DFT results

Within PET-MAD-S 1.6 (machine-learned potential), half-Heusler YNiSb (pressurized to 3 GPa) is found to have an average volume per atom of 20 Å³ per atom. Measurements on YNiSb (F-43m) at ambient pressure find a volume of 20.96 Å³/atom (diffraction).
Within DFT-PBE, trigonal Sc2InN3 in P-3m1 is found to have an average volume per atom of 12 Å³ per atom.
Within DFT (LDA), L11 PtCu is found to have an average volume per atom of 13 Å³ per atom.
Within DFT-PBEsol, NbV3 in Fm-3m is found to have an average volume per atom of 14 Å³ per atom.
cubic V3Si (pressurized to 6 GPa) was studied in DFT-PBEsol, where its average volume per atom equals 12 Å³ per atom. As measured, V3Si (Pm-3n) at ambient pressure has a volume of 13.30 Å³/atom (diffraction).
rock-salt SnTe in Fm-3m was studied in DFT-PBEsol, where its average volume per atom equals 31 Å³ per atom. Experimentally, it has a volume of 31.55 Å³/atom (diffraction).
Within DFT-PBEsol, tetragonal NiCuAl2 in P4/mmm is found to have an average volume per atom of 12 Å³ per atom.
Within rev-vdW-DF2, trigonal WSiC2 in P3m1 is found to have an average volume per atom of 12 Å³ per atom.
γ-VH2 in Fm-3m was studied in PW91, where its average volume per atom equals 6 Å³ per atom. In the lab, VH2 (Fm-3m) shows a volume of 6.49 Å³/atom (diffraction).
Within DFT-PBEsol, hexagonal FeSb in P63/mmc (remark: not the ground state) is found to have an average volume per atom of 17 Å³ per atom.
Within DFT (LDA), NiB in Cmcm (at 6 GPa) is found to have an average volume per atom of 8 Å³ per atom. As measured, NiB (Cmcm) at ambient pressure has a volume of 8.02 Å³/atom (diffraction).
Within DFT (LDA), rock-salt ScN in Fm-3m (at 1.5 GPa) is found to have an average volume per atom of 11 Å³ per atom. Experimentally, ScN (Fm-3m) at ambient pressure has a volume of 11.46 Å³/atom (diffraction).